Calculated properties

## B2 RuTa in Pm-3m
MACE-MPA-0 (machine-learned potential) results
cell volume per atom: 15.9 Å3/atom
observed: volume = 16.19 Å³/atom (diffraction)

## Ga2TeSe in P3m1, +1.2% biaxial strain in the (0001) plane
PBE+D3(BJ) results
cell volume per atom: 27.6 Å3/atom